Calculations on monoclinic In2GeSiO7 (Cm, #8) with DFT-PBEsol yield a conduction-band effective mass of 0.29 mₑ.
Calculations on A7 Sb with LAK yield a calculated bandgap of 0.00 eV. As measured, Sb (amorphous) has a band gap of 0.1 eV.
With DFT (r2SCAN), we obtain for an orthorhombic FeCo(001) slab (Imma, #74) (15.9 Å thick film) a net magnetization of 2.32 μ_B/atom.
Calculations on a tetragonal AlFeMo(100) slab (I4mm, #107) (4.2 Å thick film) with DFT-PBE (remark: doubtful) yield an E_vac − E_F of 3.72 eV.
Calculations on monoclinic AlGa2ScO6 (Cm, #8) with DFT-PBEsol yield an a of 10.95 angstrom, a cell length b of 3.003 angstrom and a cell length c of 6.476 angstrom.
With revPBE, we obtain for a (001) slab of austenite (Fe) (7.0 Å thick film) (remark: not the ground state) a net magnetization of 2.64 μ_B/atom.
With RPBE, we obtain for a rhombohedral MoNaO2(11-20) slab (R-3m, #166) (7.1 Å thick film) an E_vac − E_F of 1.96 eV.
With DFT (LDA), we obtain for N-site C in cubic SnCu4N4 (P-43m, #215) (substituted fraction x = 1/16) a N(E) within ~0.4 eV of E_F of 0.681 states/eV per atom.
With DFT (LDA), we obtain for O substituting for F in KWN2F (Pmmm) (1 in 6) an energy of substitution of -0.91 eV.
With PET-MAD-S 1.6 (machine-learned potential), we obtain for an anti-Ruddlesden-Popper Ca4P2O(100) slab (9.0 Å thick film) a surface energy σ of 0.95 J m⁻².
Calculations on an isolated sheet of 3R-TaS2 (R3m, #160) (layer count 1) with DFT (LDA) yield an E_vac − E_F of 6.17 eV. Experiment gives TaS2 (P63/mmc) a work function of 5.6 eV.
Calculations on 1T-NbSe2 (P-3m1) with PBE+D3(BJ) yield a N(E) within ~0.2 eV of E_F of 0.550 states/eV per atom and an average v_F of 5.111 10⁵ m/s.
With DFT-PBEsol, we obtain for a rhombohedral Ag3Au(11-20) slab (R-3m, #166) (5.7 Å thick film) a ⟨d_NN⟩ of 2.760 angstrom, a vertical distance between the film's topmost and bottommost nuclei of 4.153 angstrom and a smallest interatomic separation of 2.726 angstrom.
With DFT-PBEsol, we obtain for triclinic ordered Sn0.25Ge0.5Si0.25O2 (P-1, #2) a volumetric mass density of 6.015 g/cm^3, a ⟨d_NN⟩ of 1.845 angstrom, an a of 4.475 angstrom, a cell length b of 5.305 angstrom, a cell length c of 5.305 angstrom and an average distance from Ge to its 6 nearest neighbors of 1.906 angstrom.
Calculations on a delafossite CuYO2(11-20) slab (R-3m, #166) (5.3 Å thick film) with DFT-PBEsol yield a surface energy σ of 1.13 J m⁻².
Calculations on a (010) film of HfZrO4 (about 10 Å thick (on the ordered crystal's own axes)) with DFT-PBEsol yield an a of 5.048 angstrom, a cell length b of 5.231 angstrom, a ⟨d_NN⟩ of 2.052 angstrom and an out-of-plane distance between the outermost atoms of 9.259 angstrom.